DFT (r2SCAN) run on inverse perovskite AlSc3N finished: Poisson's ratio (Hill) = 0.184, polycrystalline P-wave velocity = 8.397 km/s, transverse sound velocity v_t of the polycrystalline aggregate = 5.226 km/s, Debye temperature derived from elastic moduli = 664.5 K
DFT-PBEsol run on AuCu3-type In3Y finished: Poisson's ratio (Hill) = 0.291, polycrystalline P-wave velocity = 3.696 km/s, transverse sound velocity v_t of the polycrystalline aggregate = 2.005 km/s, Debye temperature derived from elastic moduli = 231.5 K
WC run on perovskite potassium magnesium fluoride finished: Poisson's ratio (Hill) = 0.232, polycrystalline P-wave velocity = 6.496 km/s, transverse sound velocity v_t of the polycrystalline aggregate = 3.836 km/s, Debye temperature derived from elastic moduli = 541.1 K [experiment: Poisson's ratio = 0.233 (perovskite, single crystal, 293 K, Hill average of single-crystal constants, ultrasonic pulse), longitudinal speed of sound = 6.62 km/s (perovskite structure, polycrystal), transverse speed of sound = 3.87 km/s (perovskite structure, polycrystal), Debye temperature = 557 K (perovskite, single crystal, 298 K, from elastic constants, from Hill average velocities, ultrasonic pulse)]
DFT-PBE run on zinc-blende magnesium telluride finished: Poisson's ratio (Hill) = 0.337, polycrystalline P-wave velocity = 3.723 km/s, transverse sound velocity v_t of the polycrystalline aggregate = 1.847 km/s, Debye temperature derived from elastic moduli = 189.7 K
PBE+D3 run on LaSn3 (Pm-3m), on the lattice of LaPb3 finished: Poisson's ratio (Hill) = 0.289, polycrystalline P-wave velocity = 3.108 km/s, transverse sound velocity v_t of the polycrystalline aggregate = 1.694 km/s, Debye temperature derived from elastic moduli = 181.0 K [experiment: unstrained LaSn3 (Pm-3m): Debye temperature = 205 K (calorimetric, experimental value quoted from Bucher et al.)]
GFN1-xTB (tight binding) run on γ-copper(I) bromide finished: Poisson's ratio (Hill) = 0.394, polycrystalline P-wave velocity = 3.703 km/s, transverse sound velocity v_t of the polycrystalline aggregate = 1.552 km/s, Debye temperature derived from elastic moduli = 179.9 K [experiment: longitudinal speed of sound = 3.33 km/s (single crystal, low temperature, resonant Brillouin scattering), Debye temperature = 163 K (from elastic constants, from the elastic constants measured by Hanson et al.)]
GFN1-xTB (tight binding) run on rock-salt silver bromide finished: Poisson's ratio (Hill) = 0.407, polycrystalline P-wave velocity = 3.341 km/s, transverse sound velocity v_t of the polycrystalline aggregate = 1.322 km/s, Debye temperature derived from elastic moduli = 152.2 K [experiment: Poisson's ratio = 0.399 (rock salt, single crystal, 300 K, Hill average of measured single-crystal constants, ultrasonic pulse), longitudinal speed of sound = 2.9 km/s, Debye temperature = 145 K (single crystal)]
DFT-PBE run on ReO3-type scandium fluoride finished: Poisson's ratio (Hill) = 0.300, polycrystalline P-wave velocity = 7.672 km/s, transverse sound velocity v_t of the polycrystalline aggregate = 4.103 km/s, Debye temperature derived from elastic moduli = 533.6 K
DFT-PBEsol run on cubic lithium bismuthide finished: Poisson's ratio (Hill) = 0.197
DFT-PBEsol run on zinc-blende cadmium sulfide finished: Poisson's ratio (Hill) = 0.369, polycrystalline P-wave velocity = 4.185 km/s, transverse sound velocity v_t of the polycrystalline aggregate = 1.905 km/s, Debye temperature derived from elastic moduli = 219.2 K [experiment: CdS (P63mc): longitudinal speed of sound = 4.47 km/s; CdS (hexagonal, P63mc): Poisson's ratio = 0.38 (293 K, polycrystal average from single-crystal data), Debye temperature = 215 K; CdS (hexagonal, point group 6mm, P63mc): transverse speed of sound = 1800 m/s, or 1.8 km/s (single crystal, shear mode)]
DFT-PBEsol run on rock-salt YSb (Fm-3m), on the lattice of YBi finished: Poisson's ratio (Hill) = 0.236, polycrystalline P-wave velocity = 4.069 km/s, transverse sound velocity v_t of the polycrystalline aggregate = 2.392 km/s, Debye temperature derived from elastic moduli = 253.1 K
DFT (r2SCAN) run on BaPbTi2O6 (Fm-3m) finished: Poisson's ratio (Hill) = 0.252, polycrystalline P-wave velocity = 6.844 km/s, transverse sound velocity v_t of the polycrystalline aggregate = 3.939 km/s, Debye temperature derived from elastic moduli = 561.7 K